DFT results

compound; symmetry; system; functional; remark; result; experimental value
Heusler GaZrNi2; Fm-3m; -; anisotropic Eliashberg theory in r2SCAN; -; T_c (anisotropic Eliashberg, r2SCAN) 9.4 K; superconducting temperature = 2.87 K (Heusler)
iron orthosilicate spinel; -; -; r2SCAN+U; -; "magnetisation μ_0M 0.00 T; ferromagnetic stabilization energy relative to the lowest competing magnetic order -10 meV per magnetic atom"; -
Lu2TiO5; I-4; -; r2SCAN+U; -; net magnetic moment μ 0.00 μ_B/atom; -
PdReP2; P21/m; -; r2SCAN+rVV10; -; ΔE_f -0.39 eV/atom; -
TcMn2O6; P-31m; -; r2SCANh; -; net magnetic moment μ 0.00 μ_B/atom; -
Pt2TeSe4; Pm; -; r2SCAN+rVV10; -; net magnetic moment μ 0.00 μ_B/atom; -
Al8Ga6IrMgSc16; Fm-3m; -; PBEsol; -; net magnetic moment μ 0.00 μ_B/atom; -
YMgFeCoGe2; P-4m2; -; r2SCAN; -; net magnetic moment μ 0.00 μ_B/atom; -
CuF2·2H2O; Pna21; -; r2SCAN; -; "maximal altermagnetic spin-splitting energy 0.05 eV; average altermagnetic spin splitting 0.007 eV; energy gain of the most stable altermagnetic configuration over the lowest non-altermagnetic one 0.5 meV per magnetic atom"; -
cuprous ferrite; I-4m2; -; r2SCAN+U; -; cell volume per atom 14.2 A^3/atom; CuFeO2 (R-3m): volume = 11.41 Å³/atom (diffraction)
V2PtTe3; P21/m; -; r2SCAN+rVV10; -; cell volume per atom 22.4 A^3/atom; -
SnScLi; F-43m; (111)-oriented surface; r2SCAN; perhaps lowered by a distortion; specific surface energy 0.68 J/m^2; -
Fe2ReYB2; R-3m; -; r2SCAN; -; "density ρ 9.09 g/cm^3; cohesive energy of the solid 5.81 eV/atom; density of states at the Fermi level 0.568 per eV per atom"; -
ScNiSi2; Cmcm; -; r2SCAN; -; cell volume per atom 14.7 A^3/atom; -
silicon ditelluride; Ibam; -; r2SCAN; -; cell volume per atom 37.6 A^3/atom; -
Cu2Mn; I4/mmm; (110)-oriented surface; r2SCAN; -; specific surface energy 1.60 J/m^2; -
PdMgSr4Si2; I4/mcm; (211)-oriented surface; r2SCAN; -; E_vac − E_F 2.15 eV; -
PtGeTe; Pca21; -; r2SCAN+rVV10; -; ΔE_f -0.50 eV/atom; -
Ti5Si; R32; -; r2SCAN; -; net magnetic moment μ 0.00 μ_B/atom; -
SnCaSr; Pnma; -; HSE06; -; calculated bandgap energy 0.67 eV; -
ScAl4Bi4; P21/m; -; r2SCAN+rVV10; -; ΔE_f -0.17 eV/atom; -
Si2O3F2; P6mm; (10-10)-oriented surface; r2SCAN; -; specific surface energy 1.00 J/m^2; -
Ni3O4; Cmmm; -; r2SCAN; -; cell volume per atom 9.8 A^3/atom; -
BaCu2O3; P41212; -; r2SCAN+U; -; ΔE_f -1.52 eV/atom; -
SnSb2Se3S; P21/m; -; r2SCAN+rVV10; -; calculated bandgap energy 0.80 eV; -
Y2Sr3Sb4; I-4; -; r2SCAN; -; net magnetic moment μ 0.00 μ_B/atom; -
ordered Sr0.5Ca0.5SiF6; R-3; -; r2SCAN; -; ΔE_f -3.77 eV/atom; -
SnY3Li3F16; P-4; -; r2SCAN; -; cell volume per atom 12.1 A^3/atom; -
ZnPtCrO3; P-1; -; r2SCAN+U; -; "density ρ 9.03 g/cm^3; energy relative to competing phases 121 meV per atom; density of states at the Fermi level 0.08 per eV per atom"; -
PtBiO2; P21/m; -; a learned potential, on a structure that the potential relaxed and DFT didn't; -; "volume of the MLFF-optimized structure without DFT optimization 15.33 A^3/atom; formation energy from a machine-learning potential on its own relaxed structure without DFT relaxation -0.600 eV/atom; ML-potential decomposition energy (negative if stable, structure relaxed by the potential and not by DFT) 272 meV per atom"; -
Mo2ZnO5; Cm; -; r2SCAN; -; "density ρ 6.20 g/cm^3; energy relative to competing phases 50 meV per atom; cohesive energy of the solid 5.33 eV/atom"; -
InSbSe; Pm; (001)-oriented surface; r2SCAN+rVV10; -; specific surface energy 0.14 J/m^2; -